Simulation summary

Compound & Symmetry & Case & Functional & Mean atomic volume [Å³ per atom] & experimental value \\
\hline
Al₅GaPAs₅ & P3m1 & - & DFT (r2SCAN) & 22 & - \\
HfCuInSe₃ & Cmcm & - & DFT (r2SCAN) & 23 & - \\
GaRuGe & F4̄3m & - & vdW-DF3-opt2 & 17 & - \\
CuAgSn & R-3m & - & HSE03 & 20 & - \\
In₃ZnSbTe₄ & P1 & - & DFT (PBEsol) & 33 & - \\
LaBa₃ & Fm3̄m & - & PET-OMat-S (machine-learned potential) & 55 & - \\
TiBaAs₂ & P6₃/mmc & - & TM & 24 & - \\
RuNb₃CN₂ & Imm2 & - & r2SCAN+SOC & 12 & - \\
AuCuGa2O4 & P-6m2 & - & hybrid DFT (HSE06) & 12 & - \\
Zr₄N₂AsSb & P6̄m2 & - & hybrid DFT (HSE06) & 16 & - \\
AuAg₂Li₃F₆ & C2/m & - & HISS+SOC & 12 & - \\
strontium disulfide & I4/mcm & at 3 GPa & HSE12 & 23 & - \\
LaAgTe₂ & R3̄m & - & r2SCAN+D4 & 31 & - \\
silver aluminum selenide & P3m1 & -1.5% uniaxial strain along [1-100] & CHGNet 0.3.0 (machine-learned potential) & 22 & unstrained AgAlSe2 (I-42d): volume 23.83 Å³/atom (diffraction) \\
TiHf₂Ba₃P₆ & C2/m & - & PET-MAD-S 1.6 (machine-learned potential) & 24 & - \\
Mg2STe & P3m1 & - & DFT (PBEsol) & 28 & - \\